At the SCAN+rVV10 level, a neutral calcium-on-palladium antisite defect (CaPd) (4-fold site) in Ca$_{2}$Pd$_{3}$PtSi$_{4}$ in P$\bar{4}$m2 (40-atom cell, chemical potentials of the pure elements) (remark: doubtful: it includes the strain energy of another functional's geometry) shows a ΔE$_{f}$ of 1.81 eV.
At the DFT (PBEsol) level, Ag$_{6}$As$_{5}$Ba$_{2}$ in I4/mmm shows a mean atomic volume of 21.8 Å³/atom.
At the HISS level, the Ni$_{5}$Pd$_{2}$Pt$_{2}$ (100) surface in C2/m (film thickness 15.6 Å) (remark: doubtful: the cells may be in different spin or electronic states, so their differences needn't come from the stated change) shows an electronic density of states near the Fermi level (within about 0.2 eV) of 0.223 states/eV per atom, a spin polarisation near the Fermi level of -18.00 % and a max. atomic spin moment m$_{s}$ of 1.407 μB.
According to BEEF-vdW, the Co$_{8}$Mo (001) surface in I4/mmm (film thickness 3.5 Å) (remark: doubtful) has a vacuum work function of 4.78 eV.
At the SevenNet-0 (machine-learned potential) level, ordered Hf$_{0.25}$Zr$_{0.25}$Ti$_{0.5}$O$_{2}$ in P2 shows a formation energy per atom of -3.26 eV atom⁻¹.
According to r2SCAN meta-GGA, the (0001) surface of Sc4Co2Au in R-3m (21.3 Å film) has a computed E$_{g}$ of 0.00 eV.
According to HSE06+D3, a sheet of MgTe in R-3m (3 layers) has a computed E$_{g}$ of 3.16 eV. As measured, bulk MgTe (phase not stated) has a band gap of 3.49 eV.
At the HSE06 hybrid DFT level, Al$_{2}$Co$_{4}$NiPt in C2/m shows an electronic density of states near the Fermi level (within about 0.4 eV) of 0.335 states/eV per atom, a spin polarisation near the Fermi level of -22.06 % and a max. atomic spin moment m$_{s}$ of 2.067 μB.
According to HSE06 hybrid DFT, the (010) surface of CuMnBiSe3 in P21/m (7.8 Å film) (remark: not the ground state) has an electron affinity (EA) of 4.04 eV.
According to HSE06 hybrid DFT, AlAu$_{2}$Ca in Pnma has a computed E$_{g}$ of 0.00 eV.
According to r2SCAN meta-GGA, the Ru$_{2}$Si (001) surface in C2/m (film thickness 16.2 Å) has a surface energy of 2.58 J/m².
According to DFT (PBEsol), the (11-20) surface of LaTlSeTe in R3m (8.9 Å film) has an ionization energy of 4.38 eV.
According to HSE06 hybrid DFT, CoPtNi3Al3 in Amm2 has a mean atomic volume of 11.9 Å³/atom.
According to HSE06 hybrid DFT, Br substituting for Se (site 1 of 4) in Zn3Se2Te in P3m1 (1 in 16) has a computed maximum gap around the Fermi energy of 1.149 eV and a computed occupied-unoccupied gap of 0.000 eV.
According to AM05, the monoclinic wolframite-type CuO$_{4}$W (001) surface (film thickness 7.5 Å) (remark: not the ground state; doubtful: the smearing may have much effect on the result) has a computed E$_{g}$ of 0.00 eV. In experiments on CuO4W (phase not stated), the band gap is 2.3 eV (approximate, n-type).
According to HSE06 hybrid DFT, the Co$_{2}$Cu$_{2}$In$_{3}$Sb$_{3}$ (11$\bar{2}$0) surface in P3m1 (film thickness 8.3 Å) (remark: doubtful: it includes the strain energy of another functional's geometry) has a surface energy of 0.86 J/m².
According to r2SCAN-L, a substitutional gallium impurity at the tin site (GaSn) in Ge$_{2}$SnZr$_{5}$ in Fmmm (1 of 4 replaced) (remark: doubtful: it includes the strain energy of another functional's geometry) has a substitution energy E$_{sub}$ of 0.31 eV.
At the HSE06 hybrid DFT level, Hf$_{2}$In$_{2}$O$_{7}$ in C2/m (remark: doubtful: it includes the strain energy of another functional's geometry) shows a formation energy per atom of -2.65 eV atom⁻¹.
According to r2SCAN+D3(BJ), a substitutional bismuth impurity at the sulfur site (BiS) (site 1 of 5) in S$_{5}$Se$_{3}$Sn$_{3}$Ti in Pm (10% Bi substitution) (remark: doubtful) has a ⟨d⟩ from the doped site to its 3 NNs of 2.860 angstrom.
At the r2SCAN meta-GGA level, beta-SiZr in Cmcm shows a lattice parameter along the a axis of 3.774 angstrom, a cell length b of 9.945 angstrom, a cell parameter along the c axis of 3.756 angstrom, a mass density of 5.622 g/cm3, an average nearest-neighbour interatomic distance of 2.591 angstrom and a shortest interatomic distance of 2.438 angstrom. In experiments on SiZr (Cmcm), a = 3.752, b = 9.9, c = 3.749 Å (powder, Debye-Scherrer X-ray diffraction, on the paper's own axes). In experiments on SiZr (phase not stated), the density is 5.56 g/cm³ (X-ray).
At the PET-MAD-S 1.6 (machine-learned potential) level, the AsTa$_{3}$ (100) surface in I$\bar{4}$ (film thickness 12.9 Å) shows a surface energy of 2.49 J/m².
According to HSE06 hybrid DFT, the (100) surface of TlHBr2 in I4/mcm (3.7 Å film) has a surface energy of 0.10 J/m².
According to rVV10, a substitutional thallium impurity at the indium site (TlIn) in AlF$_{5}$In$_{2}$ in C2/c (1 of 8 replaced) (remark: doubtful: the cells may differ in a second way, such as a distortion that only some of them made, so their differences needn't come from the stated change) has a lattice parameter along the a axis of 12.28 angstrom, a cell length b of 5.739 angstrom, a cell parameter along the c axis of 7.282 angstrom, a ⟨d⟩ from the doped site to its 5 NNs of 2.783 angstrom and a per-atom volume change ΔV/V$_{0}$ of -0.105 %.
According to DFT (PBEsol), a substitutional tantalum impurity at the titanium site (TaTi) in AgNi$_{2}$Ti$_{2}$ in P4/mbm (1 of 12 replaced) has an electronic density of states near the Fermi level (within about 0.4 eV) of 0.845 states/eV per atom.